Computed values

PET-OMat-S (machine-learned potential) gives TiAl (P-6m2, #187) (+1% biaxial strain in the (0001) plane) a volume of 16.9 Å³ per atom. Stillinger-Weber (force field) gives Zn2Cd4SeTe5 (Pmm2, #25) a volume of 31.0 Å³ per atom. PBEsol predicts that ordered PtSi0.25Ge0.75 (Pm, #6) (+3% biaxial strain in the (001) plane) has a volume of 16.3 Å³ per atom. PBE predicts that HfPtSi (F-43m, #216) has a volume of 19.0 Å³ per atom. Experimentally, HfPtSi (Pnma) has a volume of 15.91 Å³/atom (diffraction).